Calculated properties

Formula & Symmetry & Case & Functional & Remark & Result & measured \\
\hline
α-WO$_{3}$ & P4/nmm, No. 129 & - & PBEsol & - & elastic constant C44 60.78 GPa; Poisson's ratio (Hill average) 0.273; longitudinal speed of sound in a polycrystal 6.810 km/s; transverse speed of sound in a polycrystal 3.805 km/s; elastic Debye temperature 524.0 K & WO3 (phase not stated): Debye temperature = 380 K (1 to 55 K, calorimetric, heat capacity) \\
WRh$_{3}$(100) & Pmmn, No. 59 & 10.8 Å slab & HLE17 & - & work function 5.47 eV & - \\
Sr$_{4}$S$_{3}$ & R$\bar{3}$m, No. 166 & - & r2SCAN & - & density of states within about 0.2 eV of the Fermi level 0.230 states/eV per atom & - \\
Mg$_{2}$CuInS$_{4}$(100) & I$\bar{4}$2m, No. 121 & 11.2 Å slab & r2SCAN & - & surface energy 1.24 J/m² & - \\
Co$_{2}$BiO$_{6}$ & P$\bar{3}$1m, No. 162 & - & r2SCAN & - & volume 10.5 Å³ per atom & - \\
Ti$_{4}$WGe$_{3}$ & I4/mcm, No. 140 & - & r2SCAN+SOC & doubtful: it includes the strain energy of another functional's geometry & formation energy -0.63 eV per atom & - \\
Sr$_{2}$AsCl(11$\bar{2}$0) & R$\bar{3}$m, No. 166 & 11.1 Å slab & r2SCAN & - & ionization potential 3.53 eV & - \\
Mo2GaC & R3m & (11-20) surface, 6.0 Å film & HSE12 & - & density of states within about 0.2 eV of the Fermi level 0.468 states/eV per atom & - \\
Li$_{2}$TiTeO$_{6}$ & R3, No. 146 & - & HSE06 & - & computed widest gap near the Fermi level 4.035 eV; computed gap between filled and empty levels 4.035 eV & Li2TiTeO6 (Pnn2): band gap = 3.67 eV \\
PdPt$_{11}$Te$_{6}$ & Cm, No. 8 & middle pair & PBEsol & - & density of states within about 0.4 eV of the Fermi level 0.471 states/eV per atom & - \\
MnPd$_{3}$Ga$_{2}$ & P4/mmm, No. 123 & neutral Mn-on-Ga antisite (MnGa), 24-atom simulation cell, with respect to the elemental phases & r2SCAN & - & formation energy -0.05 eV & - \\
4Hb-TaSe$_{2}$ & - & Se-site Cl (ClSe) (site 1 of 2), 1 of 24 replaced & r2SCAN & - & density of states within about 0.4 eV of the Fermi level 0.553 states/eV per atom & - \\